Computed values

Substitutional Mn on the Ag site in sylvanite (AuAgTe4) (site fraction 1/4) was studied in HSEsol (remark: doubtful: the moment doesn't fit the electron count, so bands are partly filled on this k-mesh), where its computed gap between filled and empty levels equals 0.000 eV, its net spin moment of the cell equals 3 μB and its largest spin moment on one atom equals 3.769 μB.
alpha-MoSi2(110) surface (I4/mmm) (t_film = 4.6 Å) was studied in DFT-LDA (remark: doubtful: it includes the strain energy of another functional's geometry), where its surface energy equals 2.46 J/m2.
A neutral Mo self-interstitial in Mo (Im-3m) (relative to the pure elements, supercell of 32 atoms) was studied in EAM (force field) (remark: doubtful), where its formation energy equals 7.76 eV.
alpha-cristobalite GeO2 was studied in HSE03, where its computed smallest direct gap equals 4.659 eV. In the lab, GeO2 (rutile, P42/mnm) shows a band gap of 4.68 eV (10 K, optical absorption).
Within DFT (PBEsol), SnSi5(010) surface (Imm2) (H-capped slab of thickness 11.9 Å) is found to have an ionization potential of 4.28 eV.
Within DFT (PBEsol), a neutral Al-site vacancy (next to 4 As) in Al3As2Sb (P3m1) (relative to the pure elements, supercell of 24 atoms) (remark: doubtful) is found to have a formation energy of 3.34 eV.
Within PBEsol+D3(BJ), a two-dimensional structure of InTe (R3m) (3-layer stack) (remark: doubtful) is found to have an electron affinity of 4.20 eV.
Within r2SCAN meta-GGA, SnGe2Si5 (Amm2) is found to have a volume of 22.4 Å³/atom.
A (0001) film of Ni (about 12 Å thick, with Au for the outermost Ni) was studied in DFT-LDA, where its magnetic moment equals 0.38 μB/atom.
GeSn4SiN8 (Pm) was studied in PET-OMat-S (machine-learned potential), where its volume equals 15.2 Å³/atom.
Within r2SCAN meta-GGA, hexagonal TiB2(11-20) surface (t_film = 9.1 Å) is found to have a density of states within about 0.2 eV of the Fermi level of 0.438 states/eV per atom.
The (001) surface of diamond cubic Si (Fd-3m) (21.8 Å film, hydrogen-capped) was studied in r2SCAN meta-GGA (remark: doubtful: it includes the strain energy of another functional's geometry), where its surface energy relative to the bulk and H2 molecules equals 0.530 J/m².
Within PET-MAD-S 1.6+D3(BJ) (machine-learned potential), BiSb3Se3Te3 (Pm) is found to have a lowest optical phonon at the zone centre (negative if imaginary) of 41.69 cm⁻¹.
Within DFT (PBEsol), Ni2SeS (P-6m2) is found to have a density of states within about 0.2 eV of the Fermi level of 0.660 states/eV per atom and a mean Fermi velocity of 3.636 10⁵ m/s.
Within PBE+D3(BJ), Sb8Se5S7 (Pm) is found to have a computed widest gap near the Fermi level of 0.912 eV and a computed gap between filled and empty levels of 0.912 eV.
Within HSE06@PBE, CuPt-ordered GaAlAs2(11-20) surface (R3m) (t_film = 10.1 Å) is found to have an ionization potential of 5.49 eV.